Relaxed structures from a DFT study of BAs (F-43m) with Te on 1.56% of the As sites (5.7×10²⁰ cm⁻³); periodic array of neutral dopants, at the undoped r2SCAN lattice

They can include metastable forms, forms that only their symmetry keeps from distorting, and reference structures, such as a clean host or a free molecule. Many lattices were held, and may come from another functional.

A doped cell (63 As, 64 B and 1 Te atoms), relaxed in r2SCAN on the undoped crystal's lattice:
128
Lattice="0 9.5689 9.5689 9.5689 0 9.5689 9.5689 9.5689 0" pbc="T T T"
As 1.222 1.192 1.17
As 3.593 3.589 1.195
As 5.98 5.976 1.195
As 8.377 8.347 1.17
As 3.595 1.196 3.588
As 1.222 3.614 3.592
As 5.981 3.587 3.588
As 3.588 5.981 3.589
As 8.373 5.974 3.588
As 5.954 8.347 3.592
As 10.791 8.347 3.584
Te 8.373 10.765 3.588
B 2.4 2.39 4.783
B 7.177 2.392 4.784
B 4.785 4.784 4.782
B 7.178 7.169 4.783
B 9.654 9.484 4.87
As 5.981 1.196 5.98
As 3.592 3.59 5.982
As 8.373 3.587 5.98
As 1.198 5.984 5.982
As 5.979 5.977 5.982
As 10.766 5.976 5.981
As 8.369 8.347 6.007
As 3.585 8.371 5.982
As 13.161 8.372 5.981
As 5.954 10.761 6.007
As 10.791 10.769 6.007
As 8.377 13.183 6.007
B 4.785 2.39 7.176
B 2.392 4.784 7.176
B 7.179 4.784 7.176
B 11.962 4.786 7.178
B 4.785 7.177 7.176
B 9.575 7.166 7.188
B 14.352 7.176 7.178
B 7.178 9.571 7.184
B 11.972 9.563 7.188
B 9.567 11.959 7.184
As 8.373 1.196 8.366
As 5.979 3.59 8.369
As 10.766 3.589 8.369
As 3.588 5.981 8.373
As 8.372 5.981 8.373
As 13.157 5.981 8.373
As 1.198 8.371 8.369
As 5.979 8.371 8.376
As 10.766 8.372 8.377
As 15.549 8.372 8.369
As 3.588 10.764 8.373
As 8.373 10.765 8.379
As 13.157 10.766 8.373
As 5.98 13.158 8.377
As 10.767 13.159 8.376
As 8.374 15.549 8.373
B 7.178 2.39 9.561
B 4.785 4.784 9.569
B 9.575 4.795 9.558
B 14.352 4.786 9.568
B 2.392 7.177 9.569
B 7.179 7.177 9.569
B 11.962 7.176 9.568
B 4.785 9.571 9.569
B 9.57 9.568 9.571
B 14.342 9.563 9.558
B 7.176 11.962 9.571
B 11.961 11.959 9.569
B 9.567 14.353 9.569
As 8.369 3.614 10.739
As 15.523 10.769 10.739
As 5.979 5.984 10.763
As 10.766 5.985 10.764
As 3.592 8.371 10.763
As 8.373 8.374 10.766
As 13.153 8.372 10.764
As 5.981 10.765 10.766
As 10.764 10.765 10.766
As 8.373 13.156 10.766
As 13.154 13.159 10.763
As 10.767 15.546 10.763
B 9.654 2.478 11.876
B 16.66 9.484 11.876
B 7.178 4.792 11.963
B 11.972 4.795 11.955
B 4.785 7.177 11.963
B 9.57 7.179 11.96
B 14.342 7.166 11.955
B 2.4 9.571 11.963
B 7.177 9.569 11.961
B 11.959 9.568 11.96
B 4.787 11.962 11.96
B 9.569 11.961 11.961
B 14.346 11.959 11.963
B 7.176 14.351 11.96
B 11.961 14.353 11.963
B 9.567 16.738 11.963
As 8.373 5.987 13.157
As 5.981 8.374 13.157
As 10.764 8.374 13.157
As 8.373 10.765 13.157
As 13.151 10.765 13.157
As 10.764 13.156 13.157
As 15.523 13.183 13.153
As 13.157 15.549 13.156
B 9.567 4.792 14.352
B 7.176 7.179 14.354
B 11.961 7.177 14.351
B 4.787 9.568 14.354
B 9.569 9.569 14.353
B 14.346 9.571 14.352
B 11.959 11.962 14.354
B 16.66 12.046 14.439
B 9.57 14.351 14.354
B 14.342 14.364 14.359
B 11.972 16.734 14.359
As 8.373 8.374 15.549
As 10.764 10.765 15.549
As 13.153 13.158 15.55
As 15.549 15.554 15.55
B 9.567 7.177 16.745
B 7.176 9.568 16.743
B 11.961 9.571 16.745
B 9.57 11.962 16.743
B 14.342 11.967 16.757
B 16.74 14.364 16.757
B 9.567 9.571 19.13
B 11.972 11.967 19.127
B 16.74 16.734 19.127
